Fe2 Pd1 Pt1 [No. 47], on the lattice of Fe2PtNi
functional: DFT (r2SCAN)
magnetic moment: 1.66 μ_B/atom

C2 Cr1 Ti1 [No. 123]
functional: DFT-LDA
remark: not the ground state
magnetic moment: 0.00 μ_B/atom

NiPS3 [C2/m], +1% biaxial strain in the (001) plane, other dimensions held
functional: DFT-LDA
magnetic moment: 0.00 μ_B/atom

Al1 Cr2 Nb1 Se6 [No. 146]
functional: DFT (PBE)
magnetic moment: 0.41 μ_B/atom

Ba2 Fe1 O6 Tl2 [No. 139]
functional: PBE+U
magnetic moment: 0.35 μ_B/atom

Fe1 Mn3 Ni3 O8 [No. 12]
functional: DFT (r2SCAN)
magnetic moment: 0.10 μ_B/atom

Mn1 Se1 [No. 194]
functional: MS2
remark: not the ground state
magnetic moment: 2.48 μ_B/atom

O4 Ru1 Ti1 [No. 14], +2% biaxial strain in the (010) plane
functional: DFT-LDA
magnetic moment: 0.00 μ_B/atom

Sr2LuNi3O8 [P4/mmm]
functional: DFT (r2SCAN)
magnetic moment: 0.17 μ_B/atom

Co1 Fe1 Ni1 Pd1 [No. 47]
functional: WC
magnetic moment: 1.38 μ_B/atom
measured: Fe0.25Co0.25Ni0.25Pd0.25 (alloy, Fm-3m): saturation moment per atom = 1.458 μB (50 K, isothermal magnetization curve)

Co4 Ge7 Sc4 [No. 139]
functional: DFT (PBE)
magnetic moment: 0.00 μ_B/atom

Li1 Mn3 Na1 O6 [No. 5], +2% uniaxial strain along [100]
functional: DFT (PBEsol)
magnetic moment: 0.45 μ_B/atom

LaCo2Ga [Pnma]
functional: DFT (PBE)
magnetic moment: 0.00 μ_B/atom

Co1 Mn1 Sc1 [No. 74]
functional: BLYP
remark: not the ground state
magnetic moment: 0.40 μ_B/atom

As1 Mn1 Pt1 [No. 189], spins ferromagnetic
functional: DFT-LDA
magnetic moment: 1.23 μ_B/atom

Fe2Ru2Ni [I4mm]
functional: vdW-DF-cx
magnetic moment: 0.95 μ_B/atom